DFT-PBE run on V3Se4 (space group C2/m, No. 12) finished: total magnetic moment per atom = 0.3 Bohr magnetons per atom
DFT-PBE run on MgNiFe4O8 (space group R3m, No. 160), +2.25% shear deformation between [11-20] and [0001] (remark: doubtful) finished: total magnetic moment per atom = 0.8 Bohr magnetons per atom; vs measured: MgNiFe4O8 (alloy, Fd-3m): saturation moment per atom 0.2132 μB (nanostructure, 5 K, SQUID saturation magnetization)
mBJ run on rhombohedral bismuth ferrite (space group R3c, No. 161), +2.4% equibiaxial strain in (0001) finished: total magnetic moment per atom = 0.0 Bohr magnetons per atom; vs measured: BiFeO3 (perovskite): saturation moment per atom 0.01 μB (in a saturating field, 5 K, weak ferromagnetism of canted antiferromagnet, epitaxial film, SQUID magnetometry)
DFT-PBE run on Sr2RhO2S2 (space group Imm2, No. 44), +2% equibiaxial strain in (001) finished: total magnetic moment per atom = 0.1 Bohr magnetons per atom
LDA (VWN) run on CdCl2-type cobalt chloride finished: total magnetic moment per atom = 1.0 Bohr magnetons per atom
PBE+U run on Sr2VTeO6 (space group R-3m) finished: total magnetic moment per atom = 0.0 Bohr magnetons per atom
DFT (LDA) run on CoNiCu2 (space group Pmm2, No. 25), [001] axis strained uniaxially by +0.5% finished: total magnetic moment per atom = 0.5 Bohr magnetons per atom
SCAN run on TiWCo3Al3 (space group R-3m, No. 166) finished: total magnetic moment per atom = 0.6 Bohr magnetons per atom
DFT (r2SCAN) run on RbTl2CrO3 (space group Pnma, No. 62) finished: total magnetic moment per atom = 0.4 Bohr magnetons per atom
PBE+U run on HgV3O7 (space group R-3, No. 148) finished: total magnetic moment per atom = 0.0 Bohr magnetons per atom
rSCAN run on MnCoSi (space group Pnma, No. 62) finished: total magnetic moment per atom = 1.2 Bohr magnetons per atom
DFT-PBE run on ScTaFe3Pt3 (space group P-4m2, No. 115), +2% biaxial strain in (001), no Poisson relaxation finished: total magnetic moment per atom = 0.7 Bohr magnetons per atom
DFT-PBEsol run on B2 NiMn (space group Pm-3m), at 1.5 GPa finished: total magnetic moment per atom = 2.2 Bohr magnetons per atom
DFT-PBEsol run on Fe2TiO5 (ferric titanate) (space group Cmcm, No. 63), -1.5% equibiaxial strain in (100) finished: total magnetic moment per atom = 0.0 Bohr magnetons per atom
PW91 run on L12 Pt3Mn finished: total magnetic moment per atom = 1.1 Bohr magnetons per atom; vs measured: net moment 1.01 μB/atom (give or take 0.08, on a bulk sample)
DFT (r2SCAN) run on CoAgNi (space group P3m1, No. 156), [0001] axis strained uniaxially by -1.5% (remark: doubtful) finished: total magnetic moment per atom = 0.0 Bohr magnetons per atom
DFT-PBE run on RbYCr2O6 (space group P4/mmm, No. 123), collinear AFM, moments changing sign from one (110) plane to the next finished: total magnetic moment per atom = 0.0 Bohr magnetons per atom
MS2 run on CrN (chromium nitride) (space group I4/mmm, No. 139) finished: total magnetic moment per atom = 0.0 Bohr magnetons per atom
DFT-PBE run on Fe4Ni (space group R-3m, No. 166) finished: total magnetic moment per atom = 2.2 Bohr magnetons per atom; vs measured: Fe0.8Ni0.2 (alloy): saturation moment per atom 2.22 μB
DFT (r2SCAN) run on Co2RuCu (space group P-6m2, No. 187) finished: total magnetic moment per atom = 0.9 Bohr magnetons per atom
DFT-PBEsol run on ErZnPb (space group F-43m, No. 216), +3% biaxial strain in (001), no Poisson relaxation (remark: not the ground state) finished: total magnetic moment per atom = 0.8 Bohr magnetons per atom
mBJ run on grattarolaite (Fe3PO7) (space group R3m, No. 160), +1.2% equibiaxial strain in (0001) (remark: not the ground state) finished: total magnetic moment per atom = 1.4 Bohr magnetons per atom
DFT-PBE run on MnFeNi2 (space group Pmmm) finished: total magnetic moment per atom = 1.9 Bohr magnetons per atom
DFT (r2SCAN) run on HoPtSb (space group F-43m, No. 216) finished: total magnetic moment per atom = 1.3 Bohr magnetons per atom